{"formula": "(001) B-tantalum pentoxide surface", "case": "slab thickness = 13.4 Å", "measured": "bulk Ta2O5 (Amm2): band gap 4.0 eV (powder, diffuse reflectance)", "xc": "PBEsol", "theoretical Eg^dir [eV]": 2.776}
{"formula": "(100) CdGaNO surface", "sg": "Pca21", "case": "slab thickness = 11.6 Å", "xc": "HSE06", "theoretical Eg^dir [eV]": 1.858}
{"formula": "(100) zinc diphosphide surface", "sg": "Pna21", "case": "slab thickness = 13.8 Å", "measured": "bulk ZnP2 (P43212): smallest direct gap 2.46 eV (at an unstated temperature)", "xc": "HISS", "theoretical Eg^dir [eV]": 2.703}
{"formula": "W4MoS6Te4", "sg": "Cm", "case": "freestanding sheet, layer number N = 1", "xc": "HISS+SOC", "theoretical Eg^dir [eV]": 1.575}
{"formula": "(10-11) Li2BaCd2Ge2 surface", "sg": "R-3m", "case": "slab thickness = 7.8 Å", "xc": "HSE06", "theoretical Eg^dir [eV]": 0.599}
{"formula": "MgBe2P2", "sg": "P-3m1", "xc": "WC", "theoretical Eg^dir [eV]": 3.051}
{"formula": "MgBeZn2Te4", "sg": "P3m1", "xc": "HISS", "theoretical Eg^dir [eV]": 2.964, "reciprocal of the direction-averaged inverse hole effective mass [m_e]": 0.359}
{"formula": "(010) Ba2SeTe surface", "sg": "Pmmn", "case": "slab thickness = 6.8 Å", "xc": "PBEsol", "theoretical Eg^dir [eV]": 1.727}
{"formula": "CaZnOS", "sg": "P63mc", "case": "(11-20) surface, 5.6 Å film", "measured": "bulk CaZnOS (hexagonal, P63mc): band gap 3.7 eV", "xc": "HSEsol", "theoretical Eg^dir [eV]": 3.739}
{"formula": "MoSSe", "sg": "Pmmn", "xc": "r2SCAN+D3(BJ)", "theoretical Eg^dir [eV]": 1.409}
{"formula": "Pb4CdTe5", "case": "(100) thin film, ~8 Å thick ({322} of the parent cubic lattice), outermost Te replaced by Se", "xc": "HISS", "theoretical Eg^dir [eV]": 1.117}
{"formula": "CaPb2Br6", "sg": "C2/m", "case": "freestanding sheet, layer number N = 1", "xc": "sX-LDA", "theoretical Eg^dir [eV]": 3.829}